Calculated properties

Zn$_2$Ta$_2$VO$_8$ [C2/c, monoclinic] by HSE06 → calculated band gap 2.33 eV
C$_8$H$_{11}$N$_3$O$_3$S [P$\bar{1}$, triclinic] by HSE06 → calculated band gap 4.72 eV
ZrNi$_2$B$_2$ [I4/mmm, tetragonal] by r2SCAN → calculated band gap 0.00 eV
Ca$_2$SnBr$_6$ [R$\bar{3}$m, rhombohedral] by r2SCAN+rVV10 → calculated band gap 2.55 eV
BaTi$_2$O$_5$ (barium dititanate) [Pnma, orthorhombic] by GW (G0W0 from r2SCAN) → calculated band gap 5.02 eV; vs observed: BaTi2O5 (C2): band gap 3.4 eV (single crystal, optical absorption edge)
Ba2FeTaO6 [Fm-3m] by HSE06 → calculated band gap 3.44 eV
CrN2 [P63/mmc] by HSE06 → calculated band gap 0.72 eV
NiVF$_6$ [P$\bar{1}$, triclinic] by GW (G0W0 from r2SCAN) → calculated band gap 2.85 eV
C15H13N5O2 [Pc] by HSE06 → calculated band gap 3.51 eV
Tl3Ce3SnS8 [R-3m] by r2SCAN+rVV10 → calculated band gap 0.00 eV
Na$_2$BiCrF$_8$ [Cmmm, orthorhombic] by r2SCAN+U → calculated band gap 3.04 eV
Ni$_3$Pt [Pnma, orthorhombic] by r2SCAN → calculated band gap 0.00 eV
Pu$_3$NH$_5$ [C2/c, monoclinic] by r2SCAN → calculated band gap 0.15 eV
Sr2GeSe4 [Ama2] by GW (G0W0 from r2SCAN) → calculated band gap 3.33 eV; vs observed: band gap 2.0 eV (optical)
MoZnAl2 [I-4m2] by r2SCAN → calculated band gap 0.00 eV
WP$_5$O$_{15}$ [P2$_1$/m, monoclinic] by r2SCAN+U+rVV10 → calculated band gap 1.27 eV